DFT results

intermetallic Ti4AgAl3 (Pmmm)
functional: DFT (PBEsol)
volume: 15.9 Å³ per atom

intermetallic TaAuAl (I4mm)
functional: PET-OMAD-S (machine-learned potential)
shear modulus (Hill average): 57.41 GPa
Young's modulus (Hill average): 154.5 GPa
elastic constant C11: 249.1 GPa
elastic constant C12: 104.9 GPa
elastic constant C13: 151.4 GPa
elastic constant C33: 189.8 GPa

niobium monoxide (Pm-3m), +0.5% uniaxial strain along [111]
functional: OFR2
volume: 12.4 Å³ per atom
experiment: unstrained NbO (Pm-3m): volume = 12.44 Å³/atom (diffraction)

AlB3As4 (R3m), at 4 GPa
functional: DFT (r2SCAN)
volume: 15.3 Å³ per atom

CdInGaSe2Te2 (C2), at 4 GPa
functional: r2SCAN+D4
lowest optical phonon at the zone centre (negative if imaginary): 48.65 cm⁻¹
mean electronic relative permittivity: 7.995
long-wavelength refractive index (mean over directions): 2.828

Cs2KRhH6 (Fm-3m)
functional: DFT (LDA)
formation energy: -0.46 eV per atom

intermetallic Nb3Co (Fm-3m)
functional: MACE-MPA-0 (machine-learned potential)
shear modulus (Hill average): 65.66 GPa
Young's modulus (Hill average): 179.0 GPa
elastic constant C11: 312.6 GPa
elastic constant C12: 171.0 GPa
elastic constant C44: 62.44 GPa
Poisson's ratio (Hill average): 0.363

titanium ruthenium silicide Ti2RuSi2 (Immm)
functional: DFT (PBEsol)
density of states within about 0.2 eV of the Fermi level: 0.655 states/eV per atom
shear modulus (Hill average): 96.44 GPa
Young's modulus (Hill average): 246.5 GPa
Poisson's ratio (Hill average): 0.278
longitudinal speed of sound in a polycrystal: 7.346 km/s
transverse speed of sound in a polycrystal: 4.074 km/s